InNaSe$_{2}$ (space group R$\bar{3}$m) / r2SCAN+rVV10 / volume 23.6 A^3/atom; vs expt.: volume 23.79 Å³/atom (diffraction)
BaGeLi$_{2}$Te$_{4}$ (space group I$\bar{4}$2m) / r2SCAN+rVV10 / net magnetization 0.00 μ_B/atom
ZrMoC2 (space group R-3m) / DFT-PBEsol / B$_{0}$ 301 GPa
Fe$_{3}$Pd (space group Fm$\bar{3}$m) / phonons alone in PBEsol, with the spins held in order, at 300 K / intrinsic (phonon-limited) resistivity ρ at room temperature 4.18 micro-ohm cm / electron MFP for e-ph scattering ℓ$_{e}$-ph(300 K) 48.1 nm
NTaW (space group P4/nmm) / Meep, on r2SCAN / contrast of the reticle's dense line/space pattern 95.3 % / two-pitch best-focus delta of the mask 5.5 nm
YMo2SbO9 (space group C2/c) / a photodiode's simulation (drift-diffusion, with HSE06's gap and AMSET on r2SCAN's bands) / PD bandwidth 0.22 GHz / bandwidth × quantum efficiency 0.22 GHz / saturation photocurrent density 17.1 A/cm² / QE at 248 nm 100 %
ScIrSi (space group Pnma) / Meep, on r2SCAN / extinction ratio of the wire grid at 365 nm 33.0 dB / optical transmission through the wire-grid polarizer (WGP) at 365 nm 64 %
beta-Cl$_{3}$Ti / r2SCAN+U+rVV10 (remark: without scattering by spins) / a-axis lattice thermal conductivity κ$_{lat}$ at room temperature (r2SCAN+U, phonon BTE) 0.88 W/(m·K) / b-axis lattice thermal conductivity κ$_{l}$ at room temperature from Boltzmann transport theory at the r²SCAN+U level 0.88 W/(m·K) / c-axis lattice thermal conductivity at room temperature from the Boltzmann transport equation with r2SCAN+U 14.32 W/(m·K) / orientation-averaged κ$_{ph}$ at room temperature with all elements monoisotopic (Boltzmann transport, r2SCAN with a Hubbard U correction) 5.56 W/(m·K) / largest principal value of the r2SCAN+U BTE lattice thermal conductivity tensor at room temperature 14.32 W/(m·K)
TaZn$_{2}$ (space group Fd$\bar{3}$m) / r2SCAN+rVV10 / ρ$_{calc}$ 12.00 g/cm^3 / signed distance to the hull of all other phases (positive above) -38 meV/atom / cohesive energy (E$_{coh}$) 4.07 eV/atom / electronic density of states at the Fermi level N(E$_{F}$) 0.37 per eV per atom
S$_{3}$V (space group Pnnm) / DFT-r2SCAN / rigidity modulus 40 GPa / E 95 GPa
Al$_{2}$NZr$_{6}$(100) slab (space group Fm$\bar{3}$m) / DFT-r2SCAN / surface energy per unit area 1.61 J m⁻²
Au$_{3}$Cs$_{2}$ (space group R$\bar{3}$m) / r2SCAN+rVV10 / volume 33.0 A^3/atom